First-principles data

Y4AsSb3 (Cmmm) by hybrid DFT (HSE06) -> DOS within ~0.4 eV of EF 0.094 states/eV per atom
Ag2Cu3NiSn2 (Pm), neutral Ni vacancy, 32-atom cell by BEEF-vdW -> DOS within ~0.4 eV of EF 0.357 states/eV per atom
MgNi2P2 (I4/mmm) by MS-PBEl -> DOS within ~0.4 eV of EF 0.415 states/eV per atom
Ga6RhSr (P4/mmm) by OFR2 -> DOS within ~0.4 eV of EF 0.341 states/eV per atom
BaZnIn (C2/m), (010) surface, 7.5 Å film by hybrid DFT (HSE06) -> computed band gap 0.00 eV
CGe3Si8 (Cm), neutral Vac_Ge (next to 2 Ge and 2 Si), 36-atom simulation cell, with respect to the elemental phases by PET-MAD-S 1.6 (machine-learned potential) -> energy of formation 1.71 eV
Pd7Au2 (C2/m) by DFT (r2SCAN) -> average distance from Au to its 12 nearest neighbors 2.812 Å
NbRu2Fe (P4/mmm), (110) surface, 8.8 Å film by mBEEF -> net spin moment 1.03 μB per atom
Ba2Y2Ge2O (I4/mmm), (100) surface, 7.0 Å film by DFT (r2SCAN) -> electron work function 2.92 eV
ReS3SeW (Cm), freestanding sheet, 1L nanosheet by HISS+SOC (remark: doubtful) -> electron work function 4.28 eV
ordered InTe0.5S0.5 (Pmn21), neutral In_Te, 32-atom simulation cell, with respect to the elemental phases by DFT (LDA) (remark: doubtful: it includes the strain energy of another functional's geometry) -> energy of formation 1.78 eV
(001)-oriented Ba2SnTe3 surface (C2/c), d_slab = 9.0 Å by hybrid DFT (HSE06) -> computed band gap 2.30 eV
Al2As5Ga4P (R3), Sb_P, 1 in every 4 substituted by vdW-DF3-opt1 (remark: doubtful: it includes the strain energy of another functional's geometry) -> energy of substitution 0.71 eV
Ba2F2BrI (P4mm), neutral F vacancy, 24-atom cell by hybrid DFT (HSE06) -> computed widest band gap in the vicinity of the Fermi level 3.503 eV, computed energy of the lowest unoccupied state relative to the highest occupied state 1.299 eV, M_tot per cell 1 μ_B, maximum site-projected spin moment 0.040 μ_B
Al2Au2Dy (P4/nmm) by hybrid DFT (HSE06) -> DOS within ~0.2 eV of EF 0.381 states/eV per atom, spin polarisation of the electronic states near the Fermi level 6.19 %, maximum site-projected spin moment 5.089 μ_B
strontium orthostannate (Cmce) by r2SCAN+SOC -> computed widest band gap in the vicinity of the Fermi level 3.674 eV, computed energy of the lowest unoccupied state relative to the highest occupied state 3.674 eV; vs measured: optical gap 4.6 eV (roughly, at an unstated temperature, by optical absorption)
AsIrSb, (001) slab, around 9 Å in thickness, indices relative to the ordered structure's axes, outermost As exchanged for Bi by DFT-PBEsol -> computed band gap 0.00 eV
Ge3LaRu (I4mm), As_Ge (5-fold site), 1 in every 15 substituted by hybrid DFT (HSE06) -> DOS within ~0.4 eV of EF 0.304 states/eV per atom
(100)-oriented AgCu3 surface (P4/nmm), d_slab = 5.5 Å by DFT (r2SCAN) -> DOS within ~0.2 eV of EF 0.320 states/eV per atom
In3Mg3PdRh2 (P-62m), Co_Rh, 1 in every 6 substituted by hybrid DFT (HSE06) -> DOS within ~0.4 eV of EF 0.355 states/eV per atom, spin polarisation of the electronic states near the Fermi level -1.61 %, M_tot per cell 1.226 μ_B, maximum site-projected spin moment 1.687 μ_B
In2PbBr6 (R3), Hg substituting for In (site 1 of 2), 1 in 8 by hybrid DFT (HSE06) -> computed widest band gap in the vicinity of the Fermi level 2.184 eV, computed energy of the lowest unoccupied state relative to the highest occupied state 0.000 eV, M_tot per cell 1 μ_B, maximum site-projected spin moment 0.128 μ_B
MoCo2 (Cmcm), (001) surface, 6.1 Å film by hybrid DFT (HSE06) (remark: doubtful) -> electron work function 4.71 eV
Fe6GaGe (Amm2) by DFT (r2SCAN) (remark: doubtful: it includes the strain energy of another functional's geometry) -> energy of mixing ΔE_mix (reference states: Fe3Ge and Fe3Ga, both in space group P63/mmc) -2.849 meV per atom
Ba8Pt2Pd3 (C2/m), neutral Pd-on-Pt antisite, 26-atom cell, from the pure elements by r2SCAN+SOC (remark: doubtful: it includes the strain energy of another functional's geometry) -> energy of formation 0.59 eV
ordered Ga0.25Al0.75As (P3m1) by DFT (r2SCAN) -> computed widest band gap in the vicinity of the Fermi level 1.574 eV, computed energy of the lowest unoccupied state relative to the highest occupied state 1.574 eV; vs measured: Ga0.25Al0.75As (alloy, F-43m): band gap 2.0 eV (300 K, indirect, Schottky barrier photoresponse)
(11-20)-oriented 2H delafossite CuO2Y surface, d_slab = 5.3 Å by DFT-PBEsol -> E_vac − E_CBM 1.98 eV
Al8W3, (100) slab, ~13 Å thick ({320} of the parent tetragonal lattice), outermost Al replaced by Co by hybrid DFT (HSE06) (remark: doubtful) -> electron work function 4.42 eV
(010)-oriented Al2CoNi2Ti surface (Cmmm), d_slab = 18.6 Å by hybrid DFT (HSE06) -> computed band gap 0.00 eV
C3Lu2N6 (R32) by HSE06+BSE (remark: doubtful) -> ground-state direct-exciton binding energy 0.842 eV, optical gap (lowest bright exciton) 4.174 eV, BSE refractive index at 589 nm 2.091
Al3PAs2 (Imm2) by DFT-PBEsol -> average high-frequency dielectric constant 9.120, zero-frequency electronic refractive index (directional average) 3.020
Ag2Cu3 (P4/mmm) by hybrid DFT (HSE06) -> computed band gap 0.00 eV
AmCl3 (P63/m), (0001) surface, 6.2 Å film by DFT (r2SCAN) (remark: doubtful: it includes the strain energy of another functional's geometry) -> surface energy σ 0.38 J m-2